r2SCAN meta-GGA gives cubic perovskite rubidium calcium hydride ((001) plane strained biaxially by +2.4%) a volume per atom of 19.2 Å³/atom. In experiments on unstrained RbCaH3 (Pm-3m), the volume is 18.80 Å³/atom (diffraction).
r²SCAN+D3(BJ) predicts that chlorine [Pbca] (at 6 gigapascals) has a volume per atom of 20.8 Å³/atom. In the lab, Cl (Cmce) at ambient pressure shows a volume of 28.35 Å³/atom (100 K, diffraction).
PET-OMAD-S (machine-learned potential) predicts that TiPt2Al5 [I4/mmm] (+1.2% uniaxial strain along [100]) has a volume per atom of 15.1 Å³/atom.
r2SCAN meta-GGA gives K₂SI₃Br₃ [Fmm2] ((001) plane strained biaxially by +2.4%) a volume per atom of 35.9 Å³/atom.